DFT results

At the r²SCAN0 level, Rb3ReO5 (P-1, #2) shows an ε∞ of 2.51, a lowest Γ-point optical vibrational wavenumber of 19 cm⁻¹ and a highest Γ-point phonon frequency including LO–TO splitting of 932 cm⁻¹.

At the PBEsol with the coupling to phonons level, Ti4SiN3 (P63/mmc) shows a γ of 12.07 mJ/(mol K²).

At the Boltzmann equation in r²SCAN, with Y's mass set to 175 level, PbYBi3Si3O13 (P6_3, #173) (temperature: 300, mass of: Y, mass: 175.0) shows a r2SCAN Boltzmann-transport lattice thermal conductivity κ_lat at 300 K, averaged over x, y and z, with the mass of one element artificially changed of 1.00 W/m·K, a lattice thermal conductivity along the most conductive direction at 300 K (BTE, r2SCAN, atomic mass of one element changed) of 1.02 W/m·K, a lowest directional κL at 300 K (r2SCAN, phonon BTE, mass of one element altered) of 0.99 W/m·K, a ratio of maximum to minimum directional lattice thermal conductivity at 300 K from the Boltzmann transport equation with r2SCAN and an altered atomic mass for one element of 1.03, a κ_lat (avg., isotopically pure, 300 K, r2SCAN-BTE, mass of one element modified) of 1.00 W/m·K and a r²SCAN BTE mode-averaged phonon linewidth normalized by frequency at 300 K with mass substitution on one element of 5.62 %.

At the r²SCAN level, LaY2Si6N11 (P4bm, #100) shows an enthalpy of formation of -1.5 eV atom⁻¹.

At the HSE level, Lu2PtB3C3Bi (R3, #146) (remark: without spin-orbit coupling) shows a computed band gap of 0.1 eV.

At the r²SCAN level, Ti4B4CN (R-3m, #166) shows an enthalpy of formation of -1.2 eV atom⁻¹.

At the r²SCAN+rVV10 level, Cs2AgTaTe4 (P-1) (temperature: 300) shows a κph ∥ c (300 K, BTE, r2SCAN) of 0.27 W/m·K.

According to r²SCAN+U, MgSc2O4 (I-42d, #122) (no spin) has an enthalpy of formation of -3.5 eV atom⁻¹.

At the r²SCAN level, MgZrTiB6 (P6mm) shows a calculated density of 4.43 g cm⁻³, an energy relative to the most stable decomposition products of 26 meV atom⁻¹, a cohesion energy of 6.23 eV atom⁻¹ and an electronic density of states at the Fermi level N(EF) of 0.08 per eV per atom.

At the r²SCAN level, MgSnAsP (Cc, #9) shows an enthalpy of formation of -0.4 eV atom⁻¹.

According to Boltzmann equation in PET-MAD, on a structure that the potential relaxed and DFT didn't, LuOs3IrP12 (R-3, #148) (temperature: 300) has a κC/(κP + κC) at 300 K (phonon BTE, ML potential) of 9.66 %, a MLIP-BTE ratio of four-phonon to total scattering for heat-conducting modes at T = 300 K of 5.7 %, a cutoff MFP giving half of the total lattice thermal conductivity at 300 K by the BTE with a machine-learned force field of 10.0 nm, a κL along a at 300 K (MLIP, BTE) of 2.87 W/m·K, a MLIP-BTE κl ∥ b at 300 K of 2.87 W/m·K and a κph ∥ c (300 K, BTE, ML potential) of 3.29 W/m·K.

According to r²SCAN+rVV10, the Ti3Ru2OsP3 (102) surface (Amm2, #38) has an E_surf of 2.1 J/m².

According to AMSET without the carriers' screening of phonons (r²SCAN's bands fitted to HSE06's, with spin-orbit coupling), Sr2Sn (Pnma) (temperature: 600, bands: hse06, carriers: electrons, doping: 19) has a μn at 600 K from AMSET of 68 cm² V⁻¹ s⁻¹, a μe (AMSET, 600 K, second-best axis) of 34 cm² V⁻¹ s⁻¹, a POP share of the total electron scattering rate at 600 K (pure crystal) of 97 %, an inverse electron lifetime due to polar phonons in the impurity-free crystal at 600 K of 88.0 per ps, an electron mobility at n = 10¹⁹ cm⁻³ and 600 K (AMSET) of 60 cm² V⁻¹ s⁻¹ and an AMSET n-type conductivity at 600 K for n = 10¹⁹ cm⁻³ of 97 S/cm.

According to r²SCAN, ZrNb2 (P-3m1, #164) has a ρph(300 K) along the best-conducting direction (r2SCAN) of 53.08 μΩ-cm, a resistivity anisotropy ρ_max/ρ_min (r2SCAN) of 1.50, a phonon-limited resistivity at 77 K from the Ziman formula (r2SCAN) of 13.43 μΩ-cm, a r2SCAN phonon-limited TCR at 300 K of 0.348 % per K, a Drude mean free time of electrons at 300 K from the r2SCAN functional of 2.8 fs and an intraband plasma energy at the r2SCAN level of 5.09 eV.

At the r²SCAN level, Hf2NbHgB4 (P3m1, #156) shows a mean atomic volume of 12 Å³ per atom.

At the r²SCAN level, beta-YF3 shows a r2SCAN phonon thermal conductivity in the a direction at 300 K from Boltzmann transport theory of 4.98 W/m·K, a phonon thermal conductivity along b at 300 K from r²SCAN Boltzmann transport calculations of 4.96 W/m·K, a κph ∥ c (300 K, BTE, r2SCAN) of 3.17 W/m·K, a phonon mean free path at 50% cumulative lattice thermal conductivity at 300 K (BTE, r2SCAN) of 11.6 nm, a mean κ_lat at 300 K with no phonon–isotope scattering (r2SCAN phonon BTE) of 4.37 W/m·K and a four-phonon contribution to the total scattering rate of heat-carrying phonons at 300 K (BTE, r2SCAN) of 7.0 %.

At the r²SCAN, harmonic level, ScBe2C2 (P-3m1, #164) (at: M) shows a lowest zone-center optical phonon frequency from r2SCAN (imaginary modes shown as negative) of 304 cm⁻¹, a r2SCAN frequency of the highest-lying Γ phonon before the LO-TO correction of 699 cm⁻¹, an ω_min at cell-doubling q-points (r2SCAN, negative if imaginary) of 181 cm⁻¹, a frequency of the most unstable phonon mode from r2SCAN (negative, or 0 if all modes are stable) of 0 cm⁻¹, a phonon cutoff frequency from r2SCAN of 707 cm⁻¹ and a r²SCAN mean phonon frequency of 482 cm⁻¹.

According to r²SCAN, Cs7B12H12 (Pm-3, #200) has an enthalpy of formation of -0.3 eV atom⁻¹.

At the r²SCAN level, Fe8Os8Al28Si3 (P2, #3) shows a mean atomic volume of 13 Å³ per atom.

According to r²SCAN, the CsAlSi16 (311) surface (Fd-3m, #227) has an E_surf of 1.1 J/m².

According to r²SCAN, the Fe2NiPd (111) surface (P4/mmm, #123) has an E_surf of 2.0 J/m².

At the r²SCAN+rVV10 level, ZnAlAsSe (Pmn21) shows a shear modulus of 37 GPa and an elastic modulus (E) of 94 GPa.

At the r²SCAN+rVV10 level, KTl3Mn2Sn2Te8 (P222) (temperature: 300) (remark: without scattering by spins) shows a largest principal value of the r2SCAN BTE lattice thermal conductivity tensor at 300 K of 0.58 W/m·K, a mean κ_lat at 300 K with no phonon–isotope scattering (r2SCAN phonon BTE) of 0.36 W/m·K, a r2SCAN phonon thermal conductivity in the a direction at 300 K from Boltzmann transport theory of 0.25 W/m·K, a phonon thermal conductivity along b at 300 K from r²SCAN Boltzmann transport calculations of 0.22 W/m·K and a κph ∥ c (300 K, BTE, r2SCAN) of 0.58 W/m·K.

At the r²SCAN+rVV10 level, TlGa13Te20 (R3, #146) shows a bulk modulus of 26 GPa.

At the r²SCAN+rVV10 level, Tl2PdAs4Se6S2 (P-1, #2) shows a shear modulus of 10 GPa and an elastic modulus (E) of 25 GPa.

At the r²SCAN level, the Pt2TiO6 (111) surface (P4_2/mnm, #136) (remark: may be polar) shows an E_surf of 1.6 J/m².

At the r²SCAN level, the NbO2 (102) surface (I4_1/amd, #141) shows an E_surf of 1.1 J/m².

At the r²SCAN level, the LuCuAl4 (116) surface (I4/mmm, #139) shows an E_surf of 1.3 J/m².

At the r²SCAN+U level, LaCu2CmO4 (R-3m, #166) shows a mean atomic volume of 18 Å³ per atom.

At the r²SCAN level, MoTeO6 (R-3, #148) shows an enthalpy of formation of -1.4 eV atom⁻¹.

According to r²SCAN, half-Heusler MgAuSn has a mean atomic volume of 22 Å³ per atom. Measurements on it find a volume of 21.95 Å³/atom (diffraction).

According to r²SCAN+U, Bi2NiTiO6 (R3) has a largest atomic magnetic moment of 1.70 μB, a saturation magnetic polarisation Js of 0.00 T and an energy change from FM to the most stable non-FM ordering of -1 meV per magnetic atom.